Task: estimate the evGW0 result for tetragonal TlSe (I4/mcm).
Answer: calculated band gap 0.8 eV
Experimentally, it has a band gap of 0.75 eV (tetragonal).

Q: What does DFT (r2SCAN) give for AgNO₃ (R3c, #161)?
A: The calculated band gap is 2.2 eV.

Q: What does hybrid DFT (HSE06) give for monoclinic In₂Ge₂O₇?
A: The calculated band gap is 3.9 eV.
Measurements on it find a band gap of 4.43 eV.

Q: What does hybrid DFT (HSE06) give for ScAlO₃ perovskite (Pnma, #62)?
A: The calculated band gap is 6.6 eV.

Q: What does rev-vdW-DF2 give for SbS (P-3m1)?
A: The calculated band gap is 0.0 eV.

Task: estimate the DFT (r2SCAN) result for Gd3ScO6 (Ia-3).
Answer: calculated band gap 3.8 eV

Task: estimate the hybrid DFT (HSE06) result for AgCu₂SbS₄ (I4̄2m, #121).
Answer: calculated band gap 0.7 eV

Q: What does DD-RSH-CAM with spin-orbit coupling give for BaNb₂O₆ (Pmma, #51)?
A: The calculated band gap is 4.2 eV.
Experimentally, BaNb2O6 (C2221) has a band gap of 3.84 eV (powder, diffuse reflectance).

Task: estimate the HSE06+D3 result for SbPOF₈ (P2₁/c, #14).
Answer: calculated band gap 7.7 eV

Q: What does hybrid DFT (HSE06) give for CdSb₂ (P3̄m1, #164)?
A: The calculated band gap is 0.0 eV.

Q: What does hybrid DFT (HSE06) give for KTbS₂ (R3̄m, #166) (remark: 4f levels left out)?
A: The calculated band gap is 3.2 eV.

Task: estimate the hybrid DFT (HSE06) result for ordered PtSe₀.₂₅S₀.₇₅ (P4̄m2, #115).
Answer: calculated band gap 1.6 eV

Q: What does r2SCAN+rVV10 give for Bi₃NbO₇ (P1̄, #2)?
A: The calculated band gap is 3.2 eV.

Q: What does r2SCAN+rVV10 give for CsSn₆Te₈ (P3̄, #147)?
A: The calculated band gap is 0.0 eV.

Task: estimate the hybrid DFT (HSE06) result for Cu₂CdO₄ (I4₁/a, #88).
Answer: calculated band gap 1.8 eV

Q: What does DFT (r2SCAN) give for BaMg₅In₂ (Immm, #71)?
A: The calculated band gap is 0.0 eV.

Task: estimate the hybrid DFT (HSE06) result for Mg3HgTe4 (I-42m).
Answer: calculated band gap 2.3 eV

Task: estimate the hybrid DFT (HSE06) result for CuMnInSe₃ (Cm, #8).
Answer: calculated band gap 1.3 eV

Q: What does DFT (r2SCAN) give for HfSnO₄ (Cmmm, #65)?
A: The calculated band gap is 3.1 eV.

Q: What does DFT (r2SCAN) give for TiGeSi (Cmcm, #63)?
A: The calculated band gap is 0.0 eV.

Task: estimate the HSEsol result for BiGa2S4 (P4/nnc).
Answer: calculated band gap 3.2 eV

Q: What does hybrid DFT (HSE06) give for defect chalcopyrite CdIn₂Te₄ (I4̄, #82)?
A: The calculated band gap is 1.7 eV.
Measurements on it find a band gap of 1.27 eV (optical absorption).

Q: What does DD-r2SCANH with spin-orbit coupling give for MgGeP2 (I-42d)?
A: The calculated band gap is 2.2 eV.
In the lab, MgGeP2 (sphalerite, F-43m) shows a band gap of 2.0 eV.

Q: What does hybrid DFT (HSE06) give for thortveitite-type Cd₂V₂O₇?
A: The calculated band gap is 4.1 eV.

Q: What does an optimally tuned hybrid with spin-orbit coupling give for BaSi₆N₈ (Imm2, #44)?
A: The calculated band gap is 5.2 eV.

Q: What does HSEsol give for ordered Mg₀.₅Hg₀.₅Te (I4̄2d, #122)?
A: The calculated band gap is 1.6 eV.

Task: estimate the TASK result for KSc2F7 (Cmmm).
Answer: calculated band gap 7.3 eV

Q: What does DFT (r2SCAN) give for GaGeO₃ (Cc, #9)?
A: The calculated band gap is 2.3 eV.

Q: What does DFT (r2SCAN) give for Tb₃Au₃Ga₈ (Immm, #71) (remark: 4f levels left out)?
A: The calculated band gap is 0.0 eV.

Q: What does hybrid DFT (HSE06) give for MnCrF5 (C2/c)?
A: The calculated band gap is 4.4 eV.

Task: estimate the hybrid DFT (HSE06) result for CsGaS2-mC16 (C2/c).
Answer: calculated band gap 4.4 eV

Q: What does hybrid DFT (HSE06) give for BaSiP₂ (C2/c, #15)?
A: The calculated band gap is 1.4 eV.